Simulation summary

| Crystal | Symmetry | Case | Functional | Remark | Result | lab value |
|---|---|---|---|---|---|---|
| Ta2O5 (tantalum pentoxide) | Cmmm | starting from the P2/m structure | WC | - | calculated minimum direct energy gap 2.736 eV | Ta2O5 (Amm2): band gap = 4.0 eV (powder, diffuse reflectance) |
| LaZnPO | P4/nmm | biaxial ε_∥ = +1%, (100) plane | GGA-PBE | without LO-TO splitting | top zone-centre optical mode 432 1/cm | - |
| TaSnS4 | - | sheet, +3% biaxial strain in its plane | r2SCAN meta-GGA | - | DOS within ~0.2 eV of E_F 0.386 states/eV per atom | - |
| CaCo4O8 | R-3m | uniaxial strain ∥ [0001]: -1% | GGA-PBE | doubtful: the average over energy may be far from the value at the Fermi level itself, and can even change the other way | spin polarisation in the vicinity of the Fermi level -60.45 % | - |
| Sr2SnTiO6 | P4/mmm | - | SevenNet-0 (machine-learned potential) | - | atomic volume 13 Å^3/atom | - |
| clinopyroxene magnesium metagermanate | - | uniaxial strain ∥ [001]: +1.5% | GGA-PBE | - | atomic volume 11 Å^3/atom | unstrained MgGeO3 (C2/c): volume = 10.88 Å³/atom (293 K, diffraction) |
| CoNiGeSi | Pmc21 | - | rev-vdW-DF2 | - | DOS within ~0.2 eV of E_F 0.336 states/eV per atom | - |
| Ru6Rh7Co | P3m1 | biaxial ε_∥ = +2%, (0001) plane | GGA-PBE | - | calculated VBM–CBM gap 0.0 eV | - |